{"compound": "chalcopyrite GaLiTe2", "experimental value": "a = 6.338, c = 11.701 Å (chalcopyrite, 300 K, powder XRD)", "method": "DFT-PBE", "unit-cell parameter a [Å]": 6.404, "unit cell dimension c [Å]": 11.99, "volumetric mass density [g/cm3]": 4.484, "average distance from each atom to its closest neighbor [Å]": 2.688, "shortest interatomic distance d_min [Å]": 2.660}
{"compound": "rock-salt LiCl", "space_group": "Fm-3m", "system": "(001) surface, 7.7 Å film", "method": "DFT (LDA)", "E_vac − E_VBM [eV]": 7.42}
{"compound": "ordered Mg0.5Zn0.5O", "space_group": "P3m1", "experimental value": "Mg0.5Zn0.5O (alloy, P63mc): band gap 4.5 eV (film)", "method": "DFT-PBE", "calculated largest energy gap near the Fermi level [eV]": 1.501, "calculated energy gap between occupied and unoccupied states [eV]": 1.501}
{"compound": "Bi2S3", "space_group": "R-3m", "system": "sheet, layer count 2", "method": "HSE06@PBE", "EA [eV]": 5.11}